Computed values

With SevenNet-0 (machine-learned potential), we obtain for wurtzite InAs (P63mc) a volume of 29.6 Å³ per atom. In experiments on InAs (F-43m), the volume is 27.79 Å³/atom (diffraction).